Computed values

LaIrGaSi (space group Cmcm) by HSE -> theoretical energy band gap 0.00 eV
Y3Ga2Al2N7 (space group R3m) by PET-OMat-S (machine-learned potential) (remark: without LO-TO splitting) -> highest optical phonon frequency at Γ 659 cm-1
Ag4In4Se5S3 (space group P1) by PET-OMat-S (machine-learned potential) -> average volume per atom 27.5 Å^3/atom
SnMoSSe3 (space group Pm) by r2SCAN+rVV10 -> E_f -0.44 eV per atom
Au3AgIn2 (space group P3m1) by LDA (remark: doubtful: it includes the strain energy of another functional's geometry) -> E_f -0.03 eV per atom
FeIr3Ni2 (space group Cmmm) by SevenNet-0 (machine-learned potential) -> E_f -0.01 eV per atom
Ag2ZnAsSeS3 (space group Cc) by r²SCAN -> density 4.768 g/cm^3, average distance from each atom to its closest neighbor 2.343 Å, lattice parameter a 11.09 Å, length of lattice vector b 8.481 Å, lattice parameter c 7.865 Å, conventional unit cell angle β 90.19 degrees
AuPF6 (space group F-43m) by HSE (remark: doubtful) -> directionally averaged hole effective mass (harmonic mean) 3.380 mₑ
Cu5SnSi (space group P4/mmm), -1% uniaxial strain parallel to [110] by MS1 -> theoretical energy band gap 0.00 eV
La3Au2 (space group I4/mmm) by SevenNet-l3i5 (machine-learned potential) (remark: doubtful: it relaxed to a cell whose proportions differ from the given one's by over 8%) -> B0 45 GPa
Co2Ni3Pd3 (space group P2/m), +1% uniaxial strain along [010] by GGA-PBEsol -> largest Ni–ligand distance in the first coordination shell 2.746 Å, mean strain normal to the load axis -0.322 %
RuCoPtPd (space group Pmmm), in the FeCoPtPd lattice by GGA-PBEsol -> total magnetic moment per atom 0.51 μB per atom
Au4In3Sn3Sb2 (space group R3m), under biaxial strain of +0.5% in the (0001) plane by HSE -> average volume per atom 25.1 Å^3/atom
ordered Hg0.5Zn0.5S (space group R3m) by PET-OMAD-S (machine-learned potential) (remark: without LO-TO splitting) -> highest optical phonon frequency at Γ 323 cm-1
Na2ZrSeO6 (space group R-3), +2% biaxial strain in the (0001) plane by HSE -> theoretical direct gap Eg,dir 3.627 eV, strain energy Es 8.010 meV atom⁻¹, mean in-plane stress (negative in compression) 6.031 GPa
RbAuF4 (space group P4/mmm), in the CsAuF4 lattice by SG4 -> electronic density of states near the Fermi level (within about 0.2 eV) 0.159 states/eV per atom
YGa2AlN4 (space group I-4) by SevenNet-l3i5 (machine-learned potential) -> VRH shear modulus G 56.00 GPa, polycrystalline Young's modulus (Hill) 149.3 GPa, stiffness matrix element C11 207.1 GPa, stiffness matrix element C12 125.0 GPa, stiffness matrix element C13 129.0 GPa, stiffness matrix element C33 171.0 GPa
Nb3Ru (space group Pm-3n) by r2SCAN+rVV10 -> average volume per atom 16.9 Å^3/atom
Mn5ZnGa4 (space group P4/mmm), +2.4% biaxial strain in the (001) plane, other dimensions held by SOGGA11 -> electronic density of states near the Fermi level (within about 0.2 eV) 0.581 states/eV per atom, degree of spin polarisation around EF -32.68 %, max. atomic spin moment ms 2.517 Bohr magnetons
Cu2SrSnSe4 (space group I-42m) by PET-OMAD-S (machine-learned potential) -> average volume per atom 24.2 Å^3/atom
Sn5Ge4Si7 (space group Pm) by vdW-DF-C09 (remark: doubtful: it includes the strain energy of another functional's geometry) -> E_f 0.14 eV per atom
MnCoGe (space group P63/mmc) by HSE -> electronic density of states near the Fermi level (within about 0.2 eV) 0.221 states/eV per atom, degree of spin polarisation around EF 3.08 %, max. atomic spin moment ms 3.769 Bohr magnetons; vs expt.: ordered moment = 2.4 μB (hexagonal Ni2In-type, for Mn, NMR)
VNi7 (space group P-6m2) by SevenNet-l3i5 (machine-learned potential) -> average volume per atom 10.9 Å^3/atom
ScU3Cu8Si8 (space group I4mm), +4.5% biaxial (001) strain at constant perpendicular cell length by GGA-PBEsol -> total magnetic moment per atom 0.33 μB per atom